Q: What does PBEsol give for Sn2Si3 [R3m]?
A: The lattice constant a is 4.127 Å and the c lattice constant is 51.33 Å.

Q: What does PBEsol give for Sb substituting for Sn in SnGeO4 [Cmmm] (1 in 4)?
A: The lattice constant a is 6.513 Å, the unit-cell edge length b is 6.567 Å, the c lattice constant is 3.077 Å, the mean dopant–neighbour distance over the 6 closest atoms is 2.031 Å and the relative change in volume per atom is 1.755 %.

Q: What does r²SCAN give for SnWO₅ [Pmc2₁, no. 26]?
A: The lattice constant a is 3.760 Å, the unit-cell edge length b is 7.674 Å and the c lattice constant is 6.390 Å.

Q: What does r²SCAN give for C substituting for N (site 3 of 4) in ScIn3N4 [Pm] (25% C)?
A: The lattice constant a is 5.806 Å, the unit-cell edge length b is 3.479 Å, the c lattice constant is 6.217 Å and the relative change in volume per atom is 2.306 %.

Task: estimate the PBE result for the point defect Cu_{Hf} in monoclinic HfO₂ [P2₁/c, no. 14] (1 out of 8).
Answer: lattice constant a 5.154 Å, unit-cell edge length b 5.164 Å, c lattice constant 5.353 Å, mean dopant–neighbour distance over the 7 closest atoms 2.168 Å and relative change in volume per atom -0.845 %

Task: estimate the PBE result for the point defect P_{S} (site 2 of 2) in ordered PbS₀.₇₅Se₀.₂₅ [R3̄m, no. 166] (1 out of 12).
Answer: lattice constant a 4.265 Å, c lattice constant 42.04 Å, mean dopant–neighbour distance over the 6 closest atoms 2.936 Å and relative change in volume per atom -0.797 %

Task: estimate the PBEsol result for IrNi₂Cu [Pmmm, no. 47].
Answer: lattice constant a 2.578 Å, unit-cell edge length b 3.557 Å, c lattice constant 5.086 Å, theoretical density 13.29 g/cm³, mean nearest-neighbour distance 2.538 Å and min. internuclear distance 2.537 Å

Task: estimate the r²SCAN result for K3TaNb2O9 [Amm2].
Answer: lattice constant a 3.978 Å, unit-cell edge length b 17.07 Å and c lattice constant 5.707 Å

Q: What does PBEsol give for Co3NiSi8 [Pm-3m]?
A: The lattice constant a is 5.323 Å.

Q: What does PBE give for Pb2SnSe3 [P-3m1]?
A: The lattice constant a is 4.360 Å and the c lattice constant is 10.70 Å.

Task: estimate the PBEsol result for InGaAsSb [R3m, no. 160].
Answer: lattice constant a 4.308 Å, c lattice constant 21.35 Å, theoretical density 5.535 g/cm³, mean nearest-neighbour distance 2.609 Å and min. internuclear distance 2.581 Å

Task: estimate the PBE result for InLiO [P4/mmm, no. 123].
Answer: lattice constant a 3.030 Å, c lattice constant 4.517 Å, theoretical density 5.515 g/cm³, mean nearest-neighbour distance 2.181 Å and min. internuclear distance 2.143 Å

Task: estimate the PBEsol result for CaIrO₃ [Cmcm, no. 63].
Answer: lattice constant a 3.174 Å, unit-cell edge length b 9.677 Å and c lattice constant 7.247 Å
As measured, it has a = 3.147, b = 9.863, c = 7.299 Å (post-perovskite, Cmcm setting, quoted from earlier work, on the paper's own axes).

Q: What does PBE+D3(BJ) give for the point defect S_{Se} (next to 3 Hf) in HfSnSe₄ [P3̄m1, no. 164] (1 out of 16)?
A: The lattice constant a is 3.769 Å, the c lattice constant is 12.14 Å, the mean dopant–neighbour distance over the 3 closest atoms is 2.550 Å and the relative change in volume per atom is -0.605 %.

Q: What does PBEsol give for P substituting for S in CdZnSSe [Pmm2] (1 in 8)?
A: The lattice constant a is 3.995 Å, the unit-cell edge length b is 4.053 Å, the c lattice constant is 5.809 Å, the mean dopant–neighbour distance over the 4 closest atoms is 2.391 Å and the relative change in volume per atom is -0.014 %.

Task: estimate the PBE result for the point defect Sn_{In} (next to 2 N) in In₄P₂NSb [Pmm2, no. 25] (doped with 12.5% tin).
Answer: lattice constant a 4.155 Å, unit-cell edge length b 4.212 Å, c lattice constant 11.78 Å, mean dopant–neighbour distance over the 2 closest atoms 2.277 Å and relative change in volume per atom 0.554 %

Q: What does PBE give for the point defect Mn_{Ru} in RuPd₂NiGe₂ [P4̄m2, no. 115] (1 out of 4)?
A: The lattice constant a is 3.691 Å, the c lattice constant is 6.487 Å, the mean dopant–neighbour distance over the 8 closest atoms is 2.524 Å and the relative change in volume per atom is -0.236 %.

Q: What does r²SCAN give for the point defect Sb_{Si} (next to 2 Mo, 6 Si, 3 Ti and 1 W) in Ti₂WMoSi₄ [Pmm2, no. 25] (doped with 12.5% antimony)?
A: The lattice constant a is 3.169 Å, the unit-cell edge length b is 7.685 Å, the c lattice constant is 5.023 Å, the mean dopant–neighbour distance over the 12 closest atoms is 2.891 Å and the relative change in volume per atom is 4.476 %.

Task: estimate the PBE result for Sc₂InGaN₄ [P2/m, no. 10].
Answer: lattice constant a 5.442 Å, unit-cell edge length b 3.224 Å and c lattice constant 5.574 Å

Q: What does r²SCAN give for purple plague (AuAl2) [Fm-3m]?
A: The lattice constant a is 6.005 Å.
When AuAl2 (Fm-3m) is measured, a = 6.012 Å (fluorite).

Q: What does PBE give for ScInAlN3 [I4mm]?
A: The lattice constant a is 3.185 Å, the c lattice constant is 13.27 Å, the theoretical density is 5.645 g/cm³, the mean nearest-neighbour distance is 2.088 Å and the average bond length from In to its 6 closest atoms is 2.272 Å.

Task: estimate the PBE result for the point defect Sn_{As} in GaAlAsP [I2₁2₁2₁, no. 24] (1 out of 8).
Answer: lattice constant a 5.632 Å, unit-cell edge length b 5.632 Å, c lattice constant 11.38 Å, mean dopant–neighbour distance over the 4 closest atoms 2.628 Å and relative change in volume per atom 1.665 %

Q: What does PBE give for Ta₃Nb₂VN₆ [P3, no. 143]?
A: The lattice constant a is 5.193 Å and the c lattice constant is 5.751 Å.

Q: What does rev-vdW-DF2 give for the point defect Zn_{Cr} in InCrO₂Cl₂ [Pmm2, no. 25] (1 out of 4)?
A: The lattice constant a is 3.416 Å, the unit-cell edge length b is 3.908 Å, the c lattice constant is 8.012 Å, the mean dopant–neighbour distance over the 4 closest atoms is 2.260 Å and the relative change in volume per atom is 0.598 %.